Simulation summary

TaNi2 in I4/mmm, +1.5% biaxial strain in the (100) plane by GGA-PBE → calculated energy band gap 0.0 eV
rhombohedral LiAgBi₂O₆ in R32, rhombohedral by MACE-MPA-0 (machine-learned potential) → lowest q = 0 optical phonon frequency ν_opt (minus sign if imaginary) -102.7 cm-1
rhombohedral Sb₄SeTe₅ in R3̄m, rhombohedral by rev-vdW-DF2 → lattice parameter along the a axis 4.274 Å, cell parameter along the c axis 60.18 Å, mass per unit volume 6.301 g cm⁻³, mean nearest-neighbour (NN) spacing 3.036 Å
TiTa in Cmmm, -1.6% uniaxial strain along [100] by GGA-PBEsol → lattice parameter along the a axis 3.177 Å, cell length b 4.623 Å, cell parameter along the c axis 4.627 Å, mass per unit volume 11.18 g cm⁻³, mean nearest-neighbour (NN) spacing 2.805 Å, minimum first-shell distance around Ti 2.805 Å
alpha-SnCN₂H₅I₃ in Amm2, orthorhombic, +3% uniaxial strain along [010], other dimensions held by HSE06@PBE → calculated energy band gap 1.3 eV
cubic Mg₄SnSiO₈ in F4̄3m, cubic by HSE06@PBE → calculated smallest valence-to-conduction band gap at the same k-point 4.764 eV
GaBP2 in P-4m2 by r²SCAN → harmonic average of the effective mass of holes over crystal directions 0.238 mₑ
cubic TiCo in Pm3̄m, cubic by GGA-PBE (remark: not the ground state) → E_form -0.4 eV atom⁻¹; vs measured: formation enthalpy = -82.6 kJ/mol (298 K, direct synthesis calorimetry)
MoP in P63/mmc, +2% biaxial strain in the (0001) plane by LDA (remark: without LO-TO splitting) → top zone-centre optical mode 457 cm-1; vs measured: unstrained MoP (P-6m2): highest zone-centre phonon = 409 cm⁻¹ (single crystal, Raman at room temperature)
BaSrHf2O6 in P4/mmm, +3% biaxial strain in the (001) plane, other dimensions held by HSE06@PBE → calculated smallest valence-to-conduction band gap at the same k-point 5.530 eV
rhombohedral FeCl₂ in R3̄m, rhombohedral by rev-vdW-DF2 → mass per unit volume 3.436 g cm⁻³, mean nearest-neighbour (NN) spacing 2.451 Å, lattice parameter along the a axis 3.475 Å, cell parameter along the c axis 17.57 Å, ⟨dNN⟩ (Fe site, 4-fold coordination) 2.451 Å; vs measured: density = 3.16 g/cm³ (hexagonal, 298 K), a = 3.579 Å (CdCl2 type)
rhombohedral BaEu₂WO₆ in R3̄, rhombohedral by PBE+U → net magnetic moment μ 1.4 Bohr magnetons per atom
TiS2, sheet by r²SCAN → ionisation energy 6.1 eV
trigonal HgZnTe₂ in P3m1, trigonal by GGA-PBEsol → cell volume per atom 31 Å³/atom
monoclinic Bi₃SbTe₆ in Pm, monoclinic, -2.4% uniaxial strain along [100] by GFN1-xTB (tight binding) → strain energy 2.270 meV/atom, longitudinal stress in uniaxial tension (+) or compression (−) -0.980 GPa
monoclinic Hf₂TiN₃ in P2/m, monoclinic by PET-OMAD-S (machine-learned potential) → cell volume per atom 11 Å³/atom
monoclinic LaAgSeTe in P2₁/c, monoclinic by SevenNet-0+D3(BJ) (machine-learned potential) → bulk modulus K 61 GPa
hexagonal Ni₄MgPb in P6̄m2, hexagonal, at 10 GPa by GGA-PBEsol → lattice parameter along the a axis 4.174 Å, cell parameter along the c axis 5.039 Å, mass per unit volume 10.18 g cm⁻³, mean nearest-neighbour (NN) spacing 2.417 Å
24R-SiC, +0.75% biaxial strain in the (0001) plane by GGA-PBEsol → strain energy 2.091 meV/atom, ⟨σ∥⟩ (tension positive) 4.327 GPa
tetragonal KBiNb₂O₆ in P4/mmm, tetragonal by RPBE → DOS within ~0.2 eV of EF 0.429 states/eV per atom
InSbTe₃, 2D slab, +2% uniaxial strain along a shortest lattice vector by GGA-PBE → mean nearest-neighbour (NN) spacing 2.927 Å, distance between the outermost atomic planes 7.133 Å, minimum first-shell distance around In 2.886 Å, longest In bond length in the first coordination shell 3.365 Å, in-plane lateral strain -0.698 %
hexagonal MoSSe in P6₃mc, hexagonal, +1.6% biaxial strain in the (0001) plane by PBE+D3(BJ) → lattice strain perpendicular to the (0001) planes -0.580 %
rhombohedral Bi₂Sb₂S₃Te₃ in R3m, rhombohedral, +2% biaxial strain in the (001) plane by r²SCAN+D3(BJ) → CBM effective mass 0.26 mₑ
Na9Ga4 in Cmcm, +2% biaxial strain in the (001) plane by MACE-MPA-0 (machine-learned potential) → cell volume per atom 28 Å³/atom
wurtzite ZnS, started as wurtzite by GGA-PBEsol → cell volume per atom 19 Å³/atom; vs measured: volume = 19.81 Å³/atom (diffraction)
orthorhombic BaCaTi₂O₆ in Amm2, orthorhombic, +2% biaxial strain in the (001) plane by GGA-PBE → lattice parameter along the a axis 8.000 Å, cell length b 5.746 Å, cell parameter along the c axis 5.647 Å, mass per unit volume 4.723 g cm⁻³, mean nearest-neighbour (NN) spacing 2.031 Å, minimum first-shell distance around Ba 2.743 Å
P-AuBr, +2% uniaxial strain along [100] by LDA → calculated smallest valence-to-conduction band gap at the same k-point 1.375 eV
hexagonal In₂CuSn₃ in P6₃/mmc, hexagonal, on the lattice of Au2CuSn3 by r²SCAN (remark: doubtful) → DOS within ~0.4 eV of EF 0.401 states/eV per atom
HfGeTi2Se8 in Pmm2 by rVV10 → DOS within ~0.4 eV of EF 0.373 states/eV per atom
TiTaMoSi6 in P2 by SevenNet-l3i5 (machine-learned potential) (remark: without LO-TO splitting) → top zone-centre optical mode 398 cm-1
monoclinic ScAlSi₂O₇ in C2, monoclinic by GGA-PBE (remark: doubtful) → harmonic average of the effective mass of holes over crystal directions 2.696 mₑ
orthorhombic Ta₃Nb₅N₈ in Imm2, orthorhombic by LAK → DOS within ~0.4 eV of EF 0.154 states/eV per atom